Calculations on the (110) Hf2RhAu3 surface in P4mm, #99 (9.8 Å film) with HISS yield a theoretical electronic band gap of 0.0 eV.

With HSE06, we obtain for cadmium substituting for silver (CdAg) in chalcopyrite AgAlS2 in I-42d, #122 (1 in 8) a theoretical largest E_g near the Fermi energy of 2.747 eV and a theoretical E_gap (HOMO-LUMO) of 0.000 eV. Experimentally, undoped AgAlS2 (chalcopyrite, I-42d) has a band gap of 3.13 eV.

With r²SCAN, we obtain for the (001) surface of Mg3PdIn in C2/m (8.7 Å film) (remark: doubtful) an electronic DOS in a window of about ±0.2 eV centered on the Fermi energy of 0.538 states/eV per atom.

With r²SCAN, we obtain for the (010) CoCu4Al5 surface in C2/m, #12 (6.0 Å film) a mean nearest-neighbor separation of 2.434 Å, a film thickness measured between the outermost atomic centers of 4.187 Å and a shortest interatomic distance d_min of 2.363 Å.

Calculations on the (010) Zr2ZnSi surface in Amm2, #38 (3.8 Å film) with vdW-DF3-opt2 yield a workfunction of 4.0 eV.

Calculations on the neutral phosphorus self-interstitial (P_i) in HfZr3P4 in P3m1, #156 (32-atom cell) with PBEsol yield an electronic DOS in a window of about ±0.4 eV centered on the Fermi energy of 0.409 states/eV per atom.

With r2SCAN-L, we obtain for neutral palladium on the ruthenium site (PdRu) in Nb2RuPd5 in Pbam, #55 (32-atom cell, from the pure elements) (remark: doubtful: it includes the strain energy of another functional's geometry) a formation energy E_f of 0.5 eV.

With GAM, we obtain for Ca substituting for Pt in Pt2CuAl in P4/mmm (1 in 16) a substitution energy of 2.3 eV.

Calculations on ZrGeSeTe3 in Cmc21, #36 with r2SCAN+D3(BJ)-ATM yield a directionally averaged hole effective mass (harmonic mean) of 0.638 mₑ.

With TM, we obtain for the (100) Ca4Sb2N surface in I4/mmm, #139 (11.8 Å film) (remark: doubtful: it includes the strain energy of another functional's geometry) a surface energy γ of 0.9 J/m2.

Calculations on arsenic substituting for magnesium (AsMg) in Mg2SiO4 in I41/amd, #141 (1 in 8) with MS-PBEl yield a M_tot per cell of 1 Bohr magnetons and a largest local spin magnetic moment μ_spin of 0.322 Bohr magnetons.

With r²SCAN, we obtain for the (100) Ta6CrRu surface in I4/mmm, #139 (4.5 Å film) a mean nearest-neighbor separation of 2.560 Å, a film thickness measured between the outermost atomic centers of 2.132 Å and a shortest interatomic distance d_min of 2.483 Å.

Calculations on CuTa2O6 in P-1 with HSE12s (remark: not the ground state) yield a largest local spin magnetic moment μ_spin of 0.840 Bohr magnetons.

Calculations on lead substituting for scandium (PbSc) in a sheet of Sc2Se3 (1 in 14) with PBEsol (remark: doubtful) yield an ionization potential (IP) of 6.1 eV.

With r²SCAN, we obtain for Sr2Mg5Ag5 in Pmmm, #47 a theoretical electronic band gap of 0.0 eV.

With HSE06, we obtain for Hf3IrAl3Si2 in P-62m, #189 an electronic DOS in a window of about ±0.2 eV centered on the Fermi energy of 0.417 states/eV per atom.

Calculations on the (110) Sc2NiAl surface in P4/mmm, #123 (9.1 Å film) with HSEsol yield an electronic DOS in a window of about ±0.2 eV centered on the Fermi energy of 0.632 states/eV per atom.

Calculations on silver substituting for gold (AgAu) in Mg2AuSn in P4/mmm, #123 (1 in 8) with HSE06 yield an electronic DOS in a window of about ±0.4 eV centered on the Fermi energy of 0.293 states/eV per atom.

Calculations on tin substituting for bismuth (SnBi) in Ba2In2Bi2P in C2/m, #12 (1 in 8) with BEEF-vdW yield an electronic DOS in a window of about ±0.4 eV centered on the Fermi energy of 0.311 states/eV per atom.

Calculations on Hf2AlN MAX phase with PET-OMat-S (machine-learned potential) yield a bulk modulus B_0 of 151 GPa.

Calculations on Zr5Ta3Co2Ni2 in Cm, #8 with MACE-MPA-0 (machine-learned potential) yield a bulk modulus B_0 of 152 GPa.

Calculations on Cs2Cu6S2TeSe in Cm, #8 with r²SCAN yield an average distance from Se to its 3 nearest neighbors of 2.290 Å and an average distance from Te to its 3 nearest neighbors of 2.458 Å.

With HSE06, we obtain for a neutral La vacancy in MgLa3O in Pm-3m (40-atom cell, from the pure elements) (remark: doubtful: it includes the strain energy of another functional's geometry) a formation energy E_f of 1.6 eV.

With BEEF-vdW, we obtain for the (100) surface of La2NBi in P4/nmm (7.2 Å film) (remark: doubtful: it includes the strain energy of another functional's geometry) a surface energy γ of 0.9 J/m2.

With r²SCAN, we obtain for the (10-10) Ca2RhZn3 surface in P63/mmc, #194 (13.8 Å film) a mean nearest-neighbor separation of 2.760 Å, a film thickness measured between the outermost atomic centers of 12.61 Å and a shortest interatomic distance d_min of 2.526 Å.

With PBEsol, we obtain for the (001) surface of V4W5 in C2/m (19.5 Å film) an electronic DOS in a window of about ±0.2 eV centered on the Fermi energy of 0.804 states/eV per atom.

With HSE06, we obtain for the (100) HfMoO4 surface in Cmmm, #65 (13.4 Å film) a net magnetic moment μ of 0.3 μB per atom.

With r²SCAN, we obtain for a neutral Al vacancy (site 5 of 5) in In3Al5P6Sb2 in Cm (48-atom cell) a mean outward displacement of first-shell atoms from the defect site of 0.075 Å and a greatest distance moved by any host atom of 0.157 Å.

Calculations on the (100) HfTi4C5 surface in C2/m, #12 (8.9 Å film) with rev-vdW-DF2 yield a workfunction of 4.2 eV.

Calculations on sanguite (KCuCl3) in P21/c with OFR2 (remark: not the ground state; doubtful: it includes the strain energy of another functional's geometry) yield an enthalpy of formation of -1.2 eV per atom. In experiments on it, the formation enthalpy is -667 kJ/mol, or -1.38 eV/atom (single crystal, 298.15 K).

Calculations on Pb substituting for Sc in K3ScCl6 in R-3 (1 in 4) with r2SCANh yield a theoretical largest E_g near the Fermi energy of 3.077 eV, a theoretical E_gap (HOMO-LUMO) of 0.863 eV, a M_tot per cell of 1 Bohr magnetons and a largest local spin magnetic moment μ_spin of 0.233 Bohr magnetons.

Calculations on Mo2N in Pmmn, #59 with PBEsol yield a mean atomic volume of 12 A^3/atom. Experimentally, Mo2N (I41/amd) has a volume of 11.76 Å³/atom (diffraction).